formula, space group, system, experiment, functional, remark, result
Fe2Co2PtAu3, P4mm, -, -, MACE-MPA-0 (machine-learned potential), -, shear modulus (VRH average) 47.32 GPa; Hill-averaged Young's modulus 127.6 GPa; elastic constant C11 201.6 GPa; elastic constant C12 113.8 GPa; elastic constant C13 117.8 GPa; elastic constant C33 168.1 GPa
Cd2SeTe, P3m1, -, -, GW (G0W0@PBE), -, calculated electronic band gap 0.76 eV
Bi2RuFeO6, R3, -0.5% biaxial strain in the (0001) plane, -, DFT-PBEsol, -, average volume per atom 12.1 A^3/atom
TiO2, P4_2/nmc, -, TiO2 (P42/mnm): volume = 10.38 Å³/atom (diffraction), PBEsol+U, -, average volume per atom 9.8 A^3/atom
CsCl-type CsAu, -, -2.4% axial strain in the [001] direction, -, DFT-PBE, -, effective mass of electrons 0.27 m₀
Nd2CuO4, I4/mmm, -, -, DFT (LDA), -, total magnetic moment per atom 0.80 μB per atom
cubic perovskite LaGaO3, -, -, LaGaO3 (Pnma): bulk modulus = 172 GPa (isothermal equation of state from diffraction to 2.2 GPa), MACE-MPA-0+D3(BJ) (machine-learned potential), -, bulk modulus B 198 GPa
CuInC2O6, R-3, -, -, DFT-PBE, doubtful: it includes the strain energy of another functional's geometry, E_form -1.22 eV/atom
AuAgSn3, C2, +1.5% uniaxial strain along [100], -, DFT (r2SCAN), -, cell length a 11.95 Å; cell length b 6.388 Å; lattice constant c 6.277 Å; density 9.187 g/cm³; avg. NN distance rNN 2.826 Å; shortest Au–neighbor distance in the first coordination shell 2.772 Å
LiBiO2, P4mm, "+4.5% equibiaxial strain in (100), other strain components zero", -, PBE+D3(BJ), -, "frequency of the lowest Γ-point optical mode (negative values denote imaginary frequencies) 196.5 cm-1; orientationally averaged electronic relative permittivity εr,∞ 6.276; orientationally averaged refractive index in the long-wavelength limit 2.505"
α-CsCl, Pm-3m, -, static permittivity = 7.2 (table mostly at 300 K), DFT-PBEsol, -, static dielectric constant 8.4
Ta2GeC, Immm, -, -, DFT-PBEsol, -, density of states within about 0.2 eV of the Fermi energy 0.270 states/eV per atom; average vF 5.043 10⁵ m/s